We ran DFT (r2SCAN) on Mn<sub>4</sub>Ni<sub>3</sub>PbO<sub>12</sub> (Im-3) and found that its atomic volume is 9.6 Å³/atom. We ran hybrid DFT (HSE06) on yavapaiite-type BaGeP<sub>2</sub>O<sub>8</sub> and found that its atomic volume is 13.2 Å³/atom. In experiments on it, the volume is 12.95 Å³/atom (293 K, diffraction).